First-principles data

Within AM05, NbVN2 (space group Pmm2) (1 + 1 superlattice) is found to have an atomic volume of 9.5 Å^3/atom.
Within DFT-PBEsol, Fe4Ga3Ge (space group P4/mmm) is found to have a formation energy from the elements of -0.13 eV per atom.
Within DFT-r2SCAN, GaS (space group Pnnm) is found to have a lowest Γ-point phonon frequency excluding acoustic modes (imaginary reported as negative) of 67.62 1/cm, a directionally averaged lattice thermal conductivity κ_L at room temperature of 10.84 W/m·K and an average κ_L at room temperature (isotopically pure) of 10.95 W/m·K. Measurements on GaS (P63/mmc) find a thermal conductivity of 10 W/(m K) (single crystal, in the basal plane, 295 K, steady-state heat flow).
Within DFT-HSE06, LiBiOSe (space group P4/nmm) (-1.5% biaxial strain in the (001) plane) is found to have a calculated direct gap E_g,dir of 2.300 eV.
HfMoSi (space group Ima2) was studied in DFT-PBEsol, where its bulk modulus K equals 194 GPa.
Within HISS+SOC, LaScSe2 (space group P4/mmm) is found to have an atomic volume of 24.8 Å^3/atom.
Within DFT-r2SCAN, KNa2SbS2Se2 (space group Fmm2) is found to have a formation energy from the elements of -0.99 eV per atom.
Cs2Na2Cd2Te3Se (space group C2) was studied in DFT-r2SCAN (remark: without LO-TO splitting), where its maximum zone-center phonon frequency (no LO-TO splitting) equals 227 1/cm.
Ba3In4O9 (space group R32) was studied in DFT-PBEsol, where its ⟨ε_∞⟩ equals 4.834, its long-wavelength refractive index n_∞ averaged over polarisation directions equals 2.199 and its optical birefringence (extraordinary minus ordinary) equals 0.045.
Within DFT-r2SCAN, BaPb2F6 (space group Immm) (at 10 GPa) is found to have an atomic volume of 16.2 Å^3/atom.
Within DFT-HSE06, La2FeAlO6 (space group I4/m) (-1.5% biaxial strain in the (001) plane) (remark: not the ground state) is found to have a lowest Γ-point phonon frequency excluding acoustic modes (imaginary reported as negative) of -51.76 1/cm.
IrCuPt4 (space group I422) (on the lattice of IrCuAl4) was studied in DFT-PBEsol, where its electronic DOS in a window of about ±0.2 eV centered on the Fermi energy equals 1.159 states/eV per atom, its Drude ħω_p (rms average over x, y and z) equals 3.479 eV, its ħω_p,ab equals 2.853 eV, its c-axis Drude plasma frequency equals 4.475 eV, its direction-averaged ρλ equals 12.57 10⁻¹⁶ Ω m² and its basal-plane resistivity scaling figure of merit (ρ_0λ) equals 18.16 10⁻¹⁶ Ω m².